First-principles data

[r²SCAN+SOC] Ga2Ag2Pt3Pd in I4mm: E_f = -0.4 eV per atom
[PET-OMat-S+D3(BJ) (machine-learned potential)] AuAgCs2Te2 in P-6m2, -0.5% strain applied along the [0001] axis: lowest zone-centre optic mode frequency (negative when imaginary) = 32.35 cm^-1
[LDA] trirutile Bi2MgO6, (001) plane strained biaxially by -1%: E_strained − E_unstrained = 1.761 meV per atom, average in-plane stress (tensile positive) = -2.220 GPa
[rVV10] Ga2InAg3S6 in C2/m (remark: doubtful: it includes the strain energy of another functional's geometry): E_f = -0.4 eV per atom
[PET-OMAD-S (machine-learned potential)] Al2RuRh in Fm-3m: volume = 13 Å^3/atom
[WC] ZnPt2ScLa in I-4m2, (001) plane strained biaxially by -3%: average DOS within approximately ±0.2 eV of the Fermi level = 0.675 states/eV per atom
[r2SCAN] In4NPAs2 in P-42m: E_f = -0.2 eV per atom
[HSE12s] rutile VO2 in P42/mnm, at 5 GPa: lowest zone-centre optic mode frequency (negative when imaginary) = -90.66 cm^-1
[PET-MAD-S 1.6+D3(BJ) (machine-learned potential)] InAsS4 in I-4: bulk elastic modulus = 24 GPa
[vdW-DF2] AuKO2 in Cmcm (remark: doubtful: it relaxed to a cell whose proportions differ from the given one's by over 8%): volume = 20 Å^3/atom [experiment: AuKO2 (Pmmm): volume = 15.75 Å³/atom (diffraction)]
[HSE06] Sr3Ba3P3ICl2 in Cm, -3.6% equibiaxial strain in (001), other strain components zero: lowest zone-centre optic mode frequency (negative when imaginary) = 63.03 cm^-1
[PBEsol] ordered Ga0.6Al0.4P0.4Sb0.6 in R3m, (0001) plane strained biaxially by +1%: volume = 25 Å^3/atom
[r2SCAN] fluorite-type SrCl2 in Fm-3m: computed lowest direct band-gap energy E_dir = 5.987 eV [experiment: band gap = 7.5 eV (Cl K and L2)]
[rVV10] ZrSnSSe3 in P3m1, at 1 GPa: volume = 25 Å^3/atom
[HSE06] Mg2CdZn2S5 in I-4m2: computed bandgap = 3.4 eV
[PET-OMat-S (machine-learned potential)] Mo2CrK3O6 in C2/m (remark: not the ground state; doubtful: it relaxed to a cell whose proportions differ from the given one's by over 8%): isotropic shear modulus μ (Hill approximation) = 56.82 GPa, modulus of elasticity (Hill average) = 142.3 GPa, ν (Hill average) = 0.252, polycrystalline P-wave velocity = 6.150 km s⁻¹, S-wave velocity of the polycrystalline material = 3.539 km s⁻¹, θD from the mean sound velocity = 486.1 K
[r²SCAN+D3(BJ)-ATM] CuBa2O2F in R-3m, +2% equibiaxial strain in (0001), other strain components zero: computed bandgap = 2.5 eV
[r2SCAN] PdIr4 in I4/m: average DOS within approximately ±0.4 eV of the Fermi level = 1.048 states/eV per atom, highest Γ-point phonon frequency of the simulation cell = 211.5 cm^-1
[r2SCAN] Ag2CuSn in Imm2: electrical resistivity at 300 K = 11 micro-ohm cm
[PBEsol+D4] RbKMgH4 in I4mm, at 5 GPa: static k value = 7
[BEEF-vdW] Hg4Se3Te in Amm2: E_f = -0.1 eV per atom
[optB86b-vdW] AlGa2Sr2 in Immm (remark: doubtful: it includes the strain energy of another functional's geometry): E_f = -0.4 eV per atom
[r2SCAN] Mn2CuAs2O8 in P-1: mass density = 4.558 g/cm^3, nearest-neighbor distance averaged over all atoms = 1.763 Å, a-axis lattice constant = 5.092 Å, b lattice parameter = 5.448 Å, lattice parameter c = 6.803 Å, mean bond length between the Mn site and its 5 nearest neighbours = 2.127 Å
[LDA] SrPb2Bi in P4/mmm, +1.6% biaxial strain in the (110) plane: average band velocity magnitude at EF = 6.346 10⁵ m/s, E_strained − E_unstrained = 3.945 meV per atom, average in-plane stress (tensile positive) = 1.344 GPa